crystal  space group  system  functional  remark  result  experimental value
KNi2Se2  I4/mmm, No. 139  +1% equibiaxial strain in (001)  DFT (PBEsol)  -  lowest optical phonon frequency at Γ (imaginary shown as negative) 40.16 1/cm  -
SnO  Cmc21, No. 36  -  HSE06@PBE  -  calculated direct gap E_g,dir 2.291 eV  SnO (P4/nmm): smallest direct gap = 2.27 eV
ReRu  Pm-3m, No. 221  -  DFT-LDA  -  density of electronic states g(E) within roughly 0.2 eV on either side of the Fermi level 1.860 states/eV per atom; mean Fermi velocity ⟨v_F⟩ 3.699 10⁵ m/s; maximum spin magnetic moment on a single atom 0.000 μ_B  -
cubic PbTiO3  -  -  r2SCAN+rVV10  -  calculated direct gap E_g,dir 1.905 eV  -
Ga4PAs3  P3m1, No. 156  at 4.5 GPa  PW91  -  harmonic mean of the directional hole effective masses 0.137 m_0  -
NbN  Fm-3m  -  LAK  -  V/N 11.3 Å³/atom  volume = 10.47 Å³/atom (diffraction)
Ir2NiCu3  P-3m1, No. 164  -  MACE-MPA-0 (machine-learned potential)  without LO-TO splitting  highest-frequency Γ mode without LO–TO splitting 231 1/cm  -
MgHgS2  R3m, No. 160  -  PBE+D3  -  enthalpy of formation -0.95 eV per atom  -
RuNiAl3  I4mm, No. 107  +2% equibiaxial strain in (110)  DFT (PBE)  -  V/N 13.7 Å³/atom  -
Mn3Pt  P-4m2, No. 115  -0.75% equibiaxial strain in (001)  DFT (PBEsol)  -  density of electronic states g(E) within roughly 0.4 eV on either side of the Fermi level 1.074 states/eV per atom; maximum spin magnetic moment on a single atom 2.554 μ_B; total energy per atom referenced to zero strain 1.387 meV atom⁻¹; average in-plane normal stress (+ tensile, − compressive) -2.290 GPa  unstrained Mn3Pt (cubic, Pm-3m): ordered moment = 3 μB (for Mn, 77 K)
Ca2TiNbO6  P4/mmm, No. 123  using the Sr2TiNbO6 cell parameters  rVV10  -  density of electronic states g(E) within roughly 0.2 eV on either side of the Fermi level 0.214 states/eV per atom  -
HfSnSi2O8  Immm, No. 71  -  DFT (PBEsol)  -  enthalpy of formation -2.58 eV per atom  -
MgSnN2  R3m  -  HSE06 hybrid DFT  -  calculated direct gap E_g,dir 0.706 eV  MgSnN2 (alloy, Fm-3m): band gap = 2.3 eV
TiGe2N4  R3m, No. 160  -  WC  -  enthalpy of formation -0.66 eV per atom  -
SnSbBr  P3m1, No. 156  -  DFT-LDA  -  V/N 30.1 Å³/atom  -
AgAl3  P-6m2  -  DFT-LDA  -  lowest optical phonon frequency at Γ (imaginary shown as negative) 87.30 1/cm  -
Cd3SeTe2  Imm2, No. 44  -1.5% equibiaxial strain in (010)  r2SCAN meta-GGA  -  conduction-band effective mass 0.09 m_0  -
Pb2HfTiO6  P4mm, No. 99  -  DFT (PBEsol)  -  calculated VBM–CBM gap 2.44 eV  -
Li6FePb2  P-62m, No. 189  -  DFT (PBEsol)  -  density 5.071 g/cm^3; avg. NN distance r_NN 2.817 Å; cell length a 8.142 Å; length of lattice vector c 2.920 Å; average Fe-site bond length (11 nearest neighbors) 2.812 Å  -
Pb6SSe2Te3  C2/m  +1.2% biaxial strain in the (001) plane  DFT-LDA  doubtful  harmonic mean of the directional hole effective masses 0.098 m_0  -
CuAu-ordered InGaSb2  P-4m2, No. 115  -  DFT (PBE)  -  Hill shear modulus 22.78 GPa; Hill Young's modulus E_H 57.47 GPa; C11 72.95 GPa; C12 17.38 GPa; C13 29.46 GPa; C33 62.47 GPa  -
TaSi5Ge6  C2, No. 5  -  GFN1-xTB (tight binding)  -  V/N 23.0 Å³/atom  -
Hf4IrNi  F-43m, No. 216  -  DFT (PBE)  -  maximum spin magnetic moment on a single atom 0.000 μ_B  -
Ge7Si  Pmm2, No. 25  -1.5% equibiaxial strain in (100)  GFN1-xTB (tight binding)  without LO-TO splitting  highest-frequency Γ mode without LO–TO splitting 318 1/cm  -
RuSi  Fm-3m, No. 225  -  DFT-LDA  doubtful  density of electronic states g(E) within roughly 0.2 eV on either side of the Fermi level 0.329 states/eV per atom  -
NiClI  -  two-dimensional (2D) nanosheet, biaxially strained in plane by +2.4%  rSCAN  doubtful  total magnetic moment per atom 0.67 μB per atom  -
KBaSnNbO6  F-43m, No. 216  -  DFT-LDA  doubtful: it includes the strain energy of another functional's geometry  enthalpy of formation -2.74 eV per atom  -
ScVBr6  P-31m, No. 162  +2% uniaxial deformation along [1-100], cell otherwise fixed  rVV10  -  avg. NN distance r_NN 2.588 Å; shortest V–neighbor distance in the first coordination shell 2.574 Å; longest V bond length in the first coordination shell 2.577 Å  -
Mg2SiO4  Fd-3m  -1% biaxial strain in the (001) plane  PET-OMat-S (machine-learned potential)  -  V/N 9.5 Å³/atom  unstrained Mg2SiO4 (Fd-3m): volume = 9.36 Å³/atom (diffraction)
Sc2InGaO6  R3, No. 146  -  DFT (PBE)  -  calculated VBM–CBM gap 3.10 eV  -
MgCd3S4  Amm2, No. 38  -  HSEsol  -  calculated direct gap E_g,dir 2.369 eV  -
RuMn  Pm-3m, No. 221  -  DFT (PBE)  without LO-TO splitting  highest-frequency Γ mode without LO–TO splitting 220 1/cm  -